When HoPtBi [P42/mmc] is calculated with SevenNet-0 (machine-learned potential), the shear modulus (Hill average) is 20.97 GPa, the Young's modulus (Hill average) is 58.43 GPa, the elastic constant C11 is 106.8 GPa, the elastic constant C12 is 82.61 GPa, the elastic constant C13 is 76.29 GPa and the elastic constant C33 is 144.1 GPa.
We ran DFT-PBE on wurtzite InSb [P63mc] (remark: doubtful) and found that its shear modulus (Hill average) is 17.98 GPa, its Young's modulus (Hill average) is 46.40 GPa, its elastic constant C11 is 62.77 GPa, its elastic constant C12 is 29.13 GPa, its elastic constant C13 is 18.32 GPa and its elastic constant C33 is 75.35 GPa. As measured, InSb (F-43m) has a shear modulus of 23 GPa (isotropic average). As measured, InSb (zincblende, F-43m) has a Young's modulus of 61.9 GPa (isotropic polycrystal average).
When Fe6PtPd5 [P4/mmm] is calculated with EAM (force field), the shear modulus (Hill average) is 55.90 GPa, the Young's modulus (Hill average) is 151.9 GPa, the elastic constant C11 is 276.5 GPa, the elastic constant C12 is 110.0 GPa, the elastic constant C13 is 161.7 GPa and the elastic constant C33 is 202.2 GPa.
When indium mononitride [P63/mmc] is calculated with DFT-r2SCAN (remark: doubtful), the shear modulus (Hill average) is 46.65 GPa, the Young's modulus (Hill average) is 128.3 GPa and the Poisson's ratio (Hill average) is 0.376.
We ran PET-OMAD-S (machine-learned potential) on Sc3InAlN5 [Cm] and found that its shear modulus (Hill average) is 130.3 GPa, its Young's modulus (Hill average) is 322.2 GPa, its Poisson's ratio (Hill average) is 0.237, its longitudinal speed of sound in a polycrystal is 8.449 km/s, its transverse speed of sound in a polycrystal is 4.963 km/s and its elastic Debye temperature is 739.0 K.
When TiIr2NiSi4 [Pm] is calculated with PET-OMat-S (machine-learned potential), the shear modulus (Hill average) is 19.24 GPa, the Young's modulus (Hill average) is 55.14 GPa, the Poisson's ratio (Hill average) is 0.433, the longitudinal speed of sound in a polycrystal is 4.283 km/s, the transverse speed of sound in a polycrystal is 1.473 km/s and the elastic Debye temperature is 206.3 K.
We ran rigid-ion Morse (force field) on NiO [R-3m] and found that its shear modulus (Hill average) is 115.9 GPa, its Young's modulus (Hill average) is 289.8 GPa, its elastic constant C11 is 348.3 GPa, its elastic constant C12 is 116.1 GPa, its elastic constant C13 is 115.2 GPa and its elastic constant C33 is 349.0 GPa. Measurements on it find a shear modulus of 89.5 GPa (trigonal, single crystal, 300 K, Hill average from single-crystal constants, ultrasonic pulse) and a Young's modulus of 231.9 GPa (single crystal, 298 K, Voigt-Reuss-Hill average of measured pseudocubic elastic constants).
When Cu6AlPb [Pmm2] is calculated with PET-OMAD-S (machine-learned potential), the shear modulus (Hill average) is 42.76 GPa and the Young's modulus (Hill average) is 113.7 GPa.
We ran PET-OMat-S+D3(BJ) (machine-learned potential) on CdMnTe2 [Cm] and found that its shear modulus (Hill average) is 9.90 GPa, its Young's modulus (Hill average) is 27.53 GPa, its Poisson's ratio (Hill average) is 0.391, its longitudinal speed of sound in a polycrystal is 3.197 km/s, its transverse speed of sound in a polycrystal is 1.354 km/s and its elastic Debye temperature is 142.8 K.
When HfTiNbN3 [I4mm] is calculated with PET-OMat-S (machine-learned potential), the shear modulus (Hill average) is 119.0 GPa, the Young's modulus (Hill average) is 309.8 GPa, the elastic constant C11 is 460.3 GPa, the elastic constant C12 is 230.4 GPa, the elastic constant C13 is 127.1 GPa and the elastic constant C33 is 456.0 GPa.
When InAl2As3 [I-4m2] is calculated with DFT (LDA), the shear modulus (Hill average) is 35.78 GPa, the Young's modulus (Hill average) is 91.71 GPa, the elastic constant C11 is 126.0 GPa, the elastic constant C12 is 31.15 GPa and the elastic constant C13 is 54.09 GPa.
We ran PET-OMat-S (machine-learned potential) on Co3Ni5B4 [Amm2] and found that its shear modulus (Hill average) is 104.8 GPa and its Young's modulus (Hill average) is 276.7 GPa.